When Li2YLuSeS3 in Pm is calculated with r2SCAN, the lowest zone-centre optic mode frequency (negative when imaginary) is 68.69 cm⁻¹, the average high-frequency dielectric constant is 5.537 and the static refractive index n(0) averaged over directions is 2.353. We ran AM05 on InSbO3 in R3m and found that its lowest zone-centre optic mode frequency (negative when imaginary) is 132.0 cm⁻¹. When NaBiTi2O6 (alloy, R3c) is measured, the refractive index is 2.321 (film, transmission fringes). We ran r2SCAN on NaBiTi2O6 in P4mm and found that its lowest zone-centre optic mode frequency (negative when imaginary) is 85.65 cm⁻¹, its average high-frequency dielectric constant is 4.944, its static refractive index n(0) averaged over directions is 2.224 and its double refraction (n_e − n_o) is -0.069. We ran PBEsol on ordered Sn0.5Ge0.5 in Pmna (uniaxial strain ∥ [010]: -1%) and found that its lowest zone-centre optic mode frequency (negative when imaginary) is 32.77 cm⁻¹. When MgTiF6 in Fm-3m is calculated with PBEsol, the lowest zone-centre optic mode frequency (negative when imaginary) is 11.10 cm⁻¹, the average high-frequency dielectric constant is 2.235, the static refractive index n(0) averaged over directions is 1.495 and the double refraction (n_e − n_o) is 0.000. When 2H-NbS2 in P63/mmc ([1-100], [0001] shear strain component = +2.25%) is calculated with GFN1-xTB (tight binding) (remark: doubtful: it relaxed to a cell whose proportions differ from the given one's by over 8%), the lowest zone-centre optic mode frequency (negative when imaginary) is 31.23 cm⁻¹. When BaRhO6I in P312 (+4.5% shear strain between [11-20] and [0001]) is calculated with PBEsol, the lowest zone-centre optic mode frequency (negative when imaginary) is 70.63 cm⁻¹, the average high-frequency dielectric constant is 5.648 and the static refractive index n(0) averaged over directions is 2.377. We ran PBEsol+D3(BJ) on ordered Cd0.25Mg0.75Se in Pmm2 and found that its lowest zone-centre optic mode frequency (negative when imaginary) is 41.60 cm⁻¹, its average high-frequency dielectric constant is 5.296 and its static refractive index n(0) averaged over directions is 2.301. We ran PBEsol on Ca2AuZn2 in Immm and found that its lowest zone-centre optic mode frequency (negative when imaginary) is 60.73 cm⁻¹, its dimensionless electron–phonon coupling λ_el-ph is 0.368 and its electron mean free path at 300 K is 7.303 nm. When Sn3ZnO4 in Amm2 (-3% biaxial strain in (001), no Poisson relaxation) is calculated with rVV10, the lowest zone-centre optic mode frequency (negative when imaginary) is 67.77 cm⁻¹. When ordered SrSe0.75Te0.25 in I4/mmm is calculated with PET-MAD-S 1.6 (machine-learned potential), the lowest zone-centre optic mode frequency (negative when imaginary) is 59.58 cm⁻¹. When Ti2W5 in R-3m is calculated with PBEsol, the lowest zone-centre optic mode frequency (negative when imaginary) is 127.4 cm⁻¹. When BaSiN2 in I-42d ((110) biaxial strain, ε = +1.6%) is calculated with r2SCAN, the lowest zone-centre optic mode frequency (negative when imaginary) is 59.07 cm⁻¹, the average high-frequency dielectric constant is 5.609 and the static refractive index n(0) averaged over directions is 2.368. When CsKWO2F4 in Cm (+1.5% biaxial strain in the (001) plane) is calculated with PBEsol, the lowest zone-centre optic mode frequency (negative when imaginary) is 28.84 cm⁻¹, the average high-frequency dielectric constant is 2.510 and the static refractive index n(0) averaged over directions is 1.584. When Ba2BiNbO6 in C2/m (uniaxial strain ∥ [001]: +1.6%) is calculated with r2SCAN+D3(BJ), the lowest zone-centre optic mode frequency (negative when imaginary) is 33.26 cm⁻¹, the average high-frequency dielectric constant is 5.490 and the static refractive index n(0) averaged over directions is 2.343. We ran PET-MAD-S 1.6 (machine-learned potential) on FrK3I4 in Cmmm and found that its lowest zone-centre optic mode frequency (negative when imaginary) is 22.93 cm⁻¹. When Al3BP3Sb in Amm2 is calculated with HSE06, the lowest zone-centre optic mode frequency (negative when imaginary) is 91.17 cm⁻¹. When MnFeNiGa in F-43m (at 2.5 GPa) is calculated with HSE06 (remark: doubtful: the run may have ended in a false, metastable or unconverged electronic or spin state), the lowest zone-centre optic mode frequency (negative when imaginary) is -139.4 cm⁻¹. We ran PET-OMat-S (machine-learned potential) on Ca2AlSi3 in Imm2 and found that its lowest zone-centre optic mode frequency (negative when imaginary) is 79.01 cm⁻¹. We ran r2SCAN on La2PdZnAs2O2 in P-4m2 (uniaxial strain ∥ [100]: -0.8%) and found that its lowest zone-centre optic mode frequency (negative when imaginary) is 57.15 cm⁻¹. When MoN in P63/mmc (uniaxial strain ∥ [0001]: +1%) is calculated with HSE06, the lowest zone-centre optic mode frequency (negative when imaginary) is 119.3 cm⁻¹. We ran HISS on Ti2Sn in I4/mmm and found that its lowest zone-centre optic mode frequency (negative when imaginary) is 187.6 cm⁻¹. When trigonal Se in P3121 ((10-10) biaxial strain, ε = -2.25%) is calculated with PET-OMat-S+D3(BJ) (machine-learned potential), the lowest zone-centre optic mode frequency (negative when imaginary) is 118.8 cm⁻¹. We ran LDA on MoB2 in Pmmn and found that its lowest zone-centre optic mode frequency (negative when imaginary) is 233.5 cm⁻¹. When CsTaN2 in Fd-3m (keeping the CsVN2 lattice) is calculated with PBEsol, the lowest zone-centre optic mode frequency (negative when imaginary) is -347.5 cm⁻¹. Experiment gives BiVO4 (C2/c) a thermal conductivity of 1.74 W/(m K) (polycrystal, 96% dense, 295 K, laser flash diffusivity with DSC heat capacity). We ran PBEsol on dreyerite (BiVO4) and found that its lowest zone-centre optic mode frequency (negative when imaginary) is 71.01 cm⁻¹, its mean phonon thermal conductivity κ_ph at a temperature of 300 K is 2.529 W/(m·K), its κ_L perpendicular to c at 300 K is 2.203 W/(m·K), its κ_L along the c axis at 300 K is 3.182 W/(m·K) and its mean phonon thermal conductivity κ_ph at 300 K, excluding phonon-isotope scattering is 2.530 W/(m·K). We ran HSE06 on ordered Ta0.25Nb0.75C in Pm-3m and found that its lowest zone-centre optic mode frequency (negative when imaginary) is 176.1 cm⁻¹. When B2 RhAl ((111) biaxial strain, ε = +1%) is calculated with PET-OMat-S (machine-learned potential), the lowest zone-centre optic mode frequency (negative when imaginary) is 255.7 cm⁻¹. We ran r2SCAN on ordered Sn0.5Ge1.5C in P3m1 (at 2.5 GPa) and found that its lowest zone-centre optic mode frequency (negative when imaginary) is 67.93 cm⁻¹. When BaMg4O5 in C2/m is calculated with rigid-ion Morse (force field), the lowest zone-centre optic mode frequency (negative when imaginary) is 99.90 cm⁻¹. When RbCd2BO3BrCl in R3 is calculated with r2SCAN, the lowest zone-centre optic mode frequency (negative when imaginary) is 23.90 cm⁻¹. We ran PBEsol on HfCoGe2 in P4/nmm ((110) biaxial strain, ε = +4.5%) and found that its lowest zone-centre optic mode frequency (negative when imaginary) is 79.92 cm⁻¹.